According to r2SCAN, from the optical spectrum, tetragonal CdHgTl₂O₄ (space group P4/mmm, no. 123) has a free-carrier plasma frequency ωp of 4.65 eV.

According to r2SCAN, for the best-conducting or the mean polarisation, hexagonal Ba₁₀Ge₇O₃ (space group P6̄m2, no. 187) (remark: above a zero of ε1 at 0.63 eV that is too damped to count) has a first plasmon energy Ep (best-conducting or mean polarisation) of 8.99 eV.

According to r2SCAN+rVV10, hexagonal scandium tribromide (ScBr₃) (space group P6₃/mcm, no. 193) (temperature: 300) has a r2SCAN-BTE phonon thermal conductivity at 300 K, maximised over all directions of 7.80 W/m-K, an average LTC at 300 K excluding isotope scattering, from r2SCAN Boltzmann transport calculations of 2.92 W/m-K, a relative weight of four-phonon processes in the scattering of heat-conducting phonons at 300 K (r2SCAN Boltzmann transport) of 28.1 %, a phonon mean free path at which the normalized cumulative κL reaches 0.5 (BTE with r2SCAN, T = 300 K) of 24.9 nm, a κph,a (300 K, r2SCAN BTE) of 0.45 W/m-K and a phonon thermal conductivity along b at 300 K from r²SCAN Boltzmann transport calculations of 0.45 W/m-K.

According to HSE06, tetragonal lead tetrafluoride (PbF₄) (space group I4/mmm, no. 139) has a calculated Eg^dir of 4.03 eV and a calculated energy gap including spin-orbit interaction of 3.68 eV.

According to r²SCAN, Ta3NbC4 (space group R-3m) has a ΔHf of -0.7 eV atom⁻¹.

At the HSE06 level, triclinic Al₅O₁₀NH₂ (space group P1̄, no. 2) shows a calculated Eg^dir of 4.50 eV.

At the r²SCAN level, cubic lithium cesium molybdate (CsLiMoO₄) (space group F4̄3m, no. 216) shows a total magnetic moment per atom of 0.0 μ_B/atom.

At the the Boltzmann equation for a metal (r2SCAN, scaled by Ziman's formula, with PBEsol's spin-orbit correction) level, rhombohedral Pd₃TeSe₃ (space group R3m, no. 160) (spin-orbit: if heavy) shows a r2SCAN Ziman electron-phonon resistivity at 77 K, SOC-corrected where applicable of 4.52 uOhm cm.

According to PBEsol, cubic Os₂ZrHf (space group Fm3̄m, no. 225) has an electrical resistivity of a square nanowire 8 nm wide at 300 K (with SOC) of 29.6 uOhm cm.

According to r2SCAN's bands fitted to HSE06's (with spin-orbit coupling), rhombohedral SnGeSeS (space group R3m, no. 160) has a band gap used in the calculation (HSE06 with spin-orbit coupling) of 0.36 eV.

At the r²SCAN level, cubic FeCo₃O₄ (space group Pm3̄m, no. 221) shows a total magnetic moment per atom of 0.0 μ_B/atom.

At the an optimally tuned hybrid (PBE-based, with a spin-orbit correction) level, tetragonal CuNaKAsO₄ (space group I4̄, no. 82) shows a calculated band gap indirectness (E_dir − Eg) from the optimally tuned hybrid of 0.16 eV.

At the r²SCAN level, trigonal GaZnCaSi₅As₂ (space group P3̄m1, no. 164) shows a modulus of rigidity of 55 GPa and a Young's modulus (Y) of 135 GPa.

At the HSE06 level, hafnon (hafnium orthosilicate) shows a calculated Eg^dir of 7.63 eV and a calculated energy gap including spin-orbit interaction of 7.24 eV. In experiments on HfSiO4 (amorphous), the band gap is 6.0 eV.

According to r2SCAN+U, monoclinic V₂FeO₆ (space group C2/c, no. 15) has a crystal density of 3.43 g/cm^3 and a formation energy ΔEcp relative to the most competing phases of 15 meV/atom.

At the r²SCAN level, trigonal Tl₄Te₃O₉ (space group P3₁, no. 144) shows a modulus of rigidity of 10 GPa and a Young's modulus (Y) of 25 GPa.

According to r²SCAN, ScGaTi2NbSbO12 (space group Cm) has a static k value of 35.

According to r²SCAN, cubic perovskite KTO has a m*e along the lightest axis of 0.46 mₑ, an electron effective mass in the heaviest direction of 0.46 mₑ, a CB to CB+1 separation ΔE at the CBM k-point of 0.00 eV, a smallest splitting between the lowest and next conduction bands near the conduction band minimum of 0.00 eV, a splitting between the spin-up and spin-down conduction band minima of 0.00 eV and a hole effective mass in the lightest direction of 2.02 mₑ. Measurements on KTaO3 (Pm-3m) find an electron mass of 0.8 m_e (perovskite, density-of-states, Seebeck coefficient).

According to r2SCAN+rVV10, the (11-20) surface of AlP (space group P63mc) has a surface energy σ of 1.1 J/m².

According to PBEsol, with HSE06's band energies, rhombohedral sodium indate (NaInO₂) (space group R3̄m, no. 166) (carriers: electrons) has an acoustic phonon contribution to electron resistivity (to the nearest 5%) of 0.00 % and a m*_DOS (electrons, HSE06 bands) of 0.31 mₑ.

According to r2SCAN+rVV10, orthorhombic GaBeAsTe (space group Pmn2₁, no. 31) (remark: without LO-TO splitting) has an ω_max(Γ) of 536 cm^-1.

According to r2SCAN+rVV10, the (20-1) surface of KNaCu6S4 (space group C2/m) has a surface energy σ of 0.7 J/m².

At the HSE06 level, hexagonal WB₂P₄ (space group P6₃/mmc, no. 194) shows a ΔHf of -0.4 eV atom⁻¹.

According to r2SCAN+rVV10, a (111̄) slab of monoclinic Bi₄In₂YLa (space group Pm, no. 6) has a surface energy σ of 0.7 J/m².

At the isotropic Eliashberg theory in r2SCAN level, Sc2ReTc3 (space group P63/mmc) shows an isotropic Eliashberg Tc of 12.7 K.

According to r²SCAN, YPt3B (space group P4mm) has a 300 K resistivity of 8-nm-wide square nanowires calculated with the r²SCAN functional of 29.8 uOhm cm.

According to r2SCAN+rVV10, orthorhombic DySBr (space group Pmmn, no. 59) has a crystal density of 5.26 g/cm^3 and a formation energy ΔEcp relative to the most competing phases of -2 meV/atom. When DySBr (Pmmn) is measured, the density is 5.24 g/cm³ (FeOCl type, X-ray density).

At the HSE06 level, tetragonal KCsI₂ (space group P4/nmm, no. 129) shows a calculated Eg of 4.9 eV.

At the r²SCAN level, trigonal Cd₄HgMg₄S₉ (space group P3m1, no. 156) shows a calculated Eg of 1.2 eV.

At the r²SCAN level, orthorhombic IrY (space group Cmcm, no. 63) shows a ΔHf of -0.8 eV atom⁻¹. As measured, IrY (Pm-3m) has a formation enthalpy of -132 kJ/mol, or -0.683 eV/atom (powder, direct synthesis calorimetry at 1473 K).

According to r²SCAN, cubic Pd₃CaSe₄ (space group Pm3̄n, no. 223) has a V/N of 21 Å^3/atom.

According to Boltzmann equation in PET-MAD, on a structure that the potential relaxed and DFT didn't, rhombohedral Ta₃TiO₆ (space group R3̄, no. 148) (temperature: 300) has a MLIP-BTE fraction of phonon thermal conductivity arising from intermode tunneling at 300 K of 3.27 %, a relative contribution of four-phonon processes to the scattering of heat-carrying modes at 300 K, from the Boltzmann transport equation with a machine-learned potential of 4.9 %, a thermal-conductivity-weighted median phonon mean free path at 300 K from the BTE with a machine-learning interatomic potential of 66.4 nm, a 300 K lattice thermal conductivity (LTC) along a from the Peierls–Boltzmann equation using a machine-learned potential of 5.51 W/m-K, a bb component of the lattice thermal conductivity tensor at 300 K (BTE with MLIP force constants) of 5.51 W/m-K and a κL along c at 300 K (MLIP-BTE) of 7.08 W/m-K.